Computed values

Task: estimate the PET-OMATPES (a learned potential that was trained on r²SCAN), at its own relaxed structure and not DFT's result for vysotskite (palladium monosulfide) [P4$_{2}$/m, #84].
Answer: ΔE$_{f}$ -0.46 eV per atom
Measurements on it find a formation enthalpy of -75 kJ/mol.

Task: estimate the r²SCAN+D3 result for Sr2CaWO6 [P21/c].
Answer: ΔE$_{f}$ -3.11 eV per atom

Q: What does r²SCAN0 give for FeB-type hafnium monosilicide?
A: The ΔE$_{f}$ is -0.92 eV per atom.
Experiment gives HfSi (Pnma) a formation enthalpy of -34 kcal/mol (298 K, listed as formation energy).

Task: estimate the DFT (PBEsol) result for calcite-type iron(III) borate [R$\bar{3}$c, #167].
Answer: ΔE$_{f}$ -1.82 eV per atom

Task: estimate the PBE0 result for chalcopyrite copper indium ditelluride.
Answer: ΔE$_{f}$ -0.45 eV per atom
Experimentally, CuInTe2 (I-42d) has a formation enthalpy of -0.2775 eV/atom.

Task: estimate the rev-vdW-DF2 result for cubic praseodymium dihydride.
Answer: ΔE$_{f}$ -0.65 eV per atom
Experimentally, it has a formation enthalpy of -200 kJ/mol (single crystal, 298 K).

Q: What does DFT (r2SCAN) give for hexagonal titanium diboride?
A: The ΔE$_{f}$ is -1.11 eV per atom.
In experiments on it, the formation enthalpy is -324.1 kJ/mol (hexagonal).

Task: estimate the BEEF-vdW result for AuCu3-type TmPt$_{3}$.
Answer: ΔE$_{f}$ -1.07 eV per atom
As measured, it has a formation enthalpy of -364.4 kJ/mol, or -0.9442 eV/atom (powder, direct synthesis calorimetry).